Sc2InAlN4 (No. 10) (+1.8% shear deformation between [100] and [010]) was studied in DFT-PBE (remark: doubtful: the k-points may have missed a band edge, or a crossing of bands), where its theoretical band gap equals 1.4 eV.
Within DFT-PBE, Cr7MoN8 (No. 8) (+1.5% biaxial strain parallel to (001)) (remark: doubtful) is found to have a theoretical band gap of 0.0 eV.
SnHfSi2O8 (No. 47) (lattice fixed to that of SnGeSi2O8) was studied in vdW-DF-cx, where its theoretical band gap equals 1.8 eV.
Within DFT-PBE, Pb3ZrTi2O9 (P4mm) (-1.2% biaxial strain in the (100) plane) is found to have a theoretical band gap of 1.9 eV.
PtP2 (No. 15) was studied in DFT (LDA) (remark: doubtful: the gap is so narrow that the bands may be crossed or inverted), where its theoretical band gap equals 0.0 eV.
Within DFT-HSE06, Hf2Sn2PtSe10 (No. 156) is found to have a theoretical band gap of 0.5 eV.
Within DFT-PBEsol, FePt3 (No. 123) (+1.5% biaxial strain parallel to (001)) is found to have a theoretical band gap of 0.0 eV.
Mo9PtNiCu (P4mm) (+2.4% biaxial strain in the (001) plane) was studied in DFT-PBE, where its theoretical band gap equals 0.0 eV.
hexagonal Na3Sb (P63/mmc) (-0.8% biaxial strain in the (0001) plane) was studied in HSE06@PBE, where its theoretical band gap equals 1.1 eV. As measured, Na3Sb (hexagonal, P63/mmc) has a band gap of 1.1 eV (n-type photocathode).
PtNiSi2 (No. 26) (uniaxial strain ∥ [010]: -3.6%) was studied in DFT-PBE, where its theoretical band gap equals 0.0 eV.
Rb2CO3 (P63/mcm) was studied in DFT-PBE, where its theoretical band gap equals 3.9 eV.
TiPtSe2Te2 (No. 164) (at 4 GPa) was studied in DFT-HSE06, where its theoretical band gap equals 0.0 eV.
MgCd2ZnTe4 (No. 8) was studied in HSE06@PBE, where its theoretical band gap equals 1.8 eV.
Within DFT-PBE, MgO (No. 225) (+2.4% biaxial strain parallel to (111)) is found to have a theoretical band gap of 4.0 eV. As measured, unstrained MgO (Fm-3m) has a band gap of 7.8 eV.
Within LDA (VWN), SrPdZnGe2 (I-4m2) is found to have a theoretical band gap of 0.0 eV.
HgSnS2 (P-6m2) was studied in DFT-HSE06, where its theoretical band gap equals 0.0 eV.